Q: What does PBEsol give for LuGa3 (space group Pm-3m)?
A: The average volume per atom is 17.7 Å3/atom.
In the lab, it shows a volume of 18.11 Å³/atom (diffraction).

Task: estimate the SevenNet-0 (machine-learned potential) result for NbO8V2W (space group Cmm2) (-2.4% biaxial strain in the (100) plane) (remark: doubtful: it relaxed to a cell whose proportions differ from the given one's by over 8%).
Answer: average volume per atom 11.2 Å3/atom

Task: estimate the PBE result for HfVO4 (space group P21) (spins ferromagnetic).
Answer: average volume per atom 10.5 Å3/atom

Q: What does PBEsol give for Al4CuIr2Ni (space group Cmmm) (+2.4% uniaxial strain along [010], other dimensions held)?
A: The density of states within about 0.2 eV of the Fermi energy is 0.334 states/eV per atom, the elastic strain energy is 5.195 meV per atom and the tension-positive uniaxial stress is 5.168 GPa.